First-principles data

r2SCAN+rVV10 gives tetragonal Pd2La2S5 (I4/m) a net magnetic moment of 0.0 μB per atom.

r2SCAN predicts that monoclinic NbTiAs2 (P21/m) (remark: the magnetic order is undecided) has a largest atomic moment of 0.49 μB, a magnetisation of 0.00 T, a size of the spin polarisation at Fermi level of 0.00 % and a lead of parallel spins over the best other order of -1 meV per magnetic atom.

r2SCAN+U gives monoclinic FeNiHTeO6 (P21) a bulk modulus of 152 GPa.

r2SCAN+rVV10 gives tetragonal Mn2Cr2Mo (I4/mmm) a largest atomic moment of 3.14 μB, a magnetisation of 0.00 T and a size of the spin polarisation at Fermi level of 0.00 %.

r2SCAN predicts that orthorhombic Mg2C3 (Pnnm) has a shear modulus of 49 GPa and a Young's modulus of 127 GPa.

As measured, Al2MgO4 (Fd-3m) has a volume of 9.42 Å³/atom (diffraction). r2SCAN gives tetragonal Al2MgO4 (I-42d) a volume of 11 Å³ per atom.

r2SCAN+rVV10 gives Hf3Te5 (C2/m) (no spin) a formation energy of -0.9 eV per atom.

r2SCAN predicts that cubic CoFeP (F-43m) has a bulk modulus of 178 GPa.

r2SCAN predicts that orthorhombic SnCdLi2Ge (Imma) has a density of 5.15 g/cm³, an energy above competing phases of 46 meV/atom, a cohesive energy of 2.51 eV/atom and a states at Fermi level of 0.13 per eV per atom.

Experiment gives VInO4 (phase not stated) a density of 4.61 g/cm³ (crystalline phase). r2SCAN gives orthorhombic VInO4 (Pnc2) a density of 5.58 g/cm³, an energy above competing phases of 60 meV/atom and a cohesive energy of 5.29 eV/atom.

r2SCAN predicts that monoclinic MnCoBO5 (P21/c) has a formation energy of -1.9 eV per atom.

r2SCAN+U gives triclinic VFeLa2O6 (P-1) (remark: the magnetic order is undecided) a net magnetic moment of 0.0 μB per atom.

an optimally tuned hybrid (PBE-based) predicts that orthorhombic TaSc2LiO6 (Pmn21) has a tuned share of exact exchange at short range of 26.5 % and a spread of the Wannier function that it's tuned on of 1.10 Å².

r2SCAN gives tetragonal Rb4SiO4 (I-4) a net magnetic moment of 0.0 μB per atom.

r2SCAN predicts that monoclinic GeIr2O7 (C2/c) has a largest atomic moment of 0.31 μB, a magnetisation of 0.00 T, a size of the spin polarisation at Fermi level of 0.00 % and a lead of parallel spins over the best other order of -17 meV per magnetic atom.

HSE06 gives rhombohedral MoLaN3 (R3c) a calculated band gap of 2.0 eV.

r2SCAN predicts that tetragonal Ti2AlN3 (P4/mmm) has a volume of 9 Å³ per atom.

r2SCAN gives tetragonal Fe8Mo4Dy (I4/mmm) a volume of 14 Å³ per atom.

r2SCAN+U+rVV10 predicts that Bi2Co2O5 (Pc) has a volume of 15 Å³ per atom.

r2SCAN+rVV10 predicts that triclinic Si3As2Se3 (P-1) has a net magnetic moment of 0.0 μB per atom.

r2SCAN gives the rhombohedral Mn3Ti2Zr (11-20) surface (R3m) a surface energy of 1.9 J/m².

r2SCAN+rVV10 gives rhombohedral Mo9Sn2Y2Li2O24 (R3m) a formation energy of -2.3 eV per atom.

r2SCAN gives tetragonal OsCs3O4 (I4/mmm) (remark: the magnetic order is undecided) a largest atomic moment of 0.34 μB, a magnetisation of 0.06 T and a lead of parallel spins over the best other order of -1 meV per magnetic atom.

r2SCAN predicts that orthorhombic Co2MoLiB8 (Amm2) has a net magnetic moment of 0.0 μB per atom.

r2SCAN+rVV10 gives Ru3P4 (P21/m) a formation energy of -0.5 eV per atom.

r2SCAN gives the monoclinic Zn2MgSe3 (33-1) surface (Cc) a surface energy of 0.5 J/m².

r2SCAN+rVV10 predicts that monoclinic Ag3Co3Sb4 (C2/m) has a density of 9.25 g/cm³, a cohesive energy of 3.54 eV/atom and a states at Fermi level of 0.447 per eV per atom.

HSE06 gives hexagonal MoZnN2 (P63/mmc) a calculated least direct gap of 2.37 eV.

r2SCAN gives CrOs2Rh2 (R-3m) a density of 15.32 g/cm³, an energy above competing phases of 66 meV/atom, a cohesive energy of 6.15 eV/atom and a states at Fermi level of 0.75 per eV per atom.

r2SCAN gives orthorhombic AlScCu2O4 (Pbcn) a volume of 11 Å³ per atom.

r2SCAN gives hexagonal InCu3O3 (P63/mmc) a volume of 15 Å³ per atom.

r2SCAN predicts that cubic In2Pd6LiB (Fm-3m) has a formation energy of -0.3 eV per atom.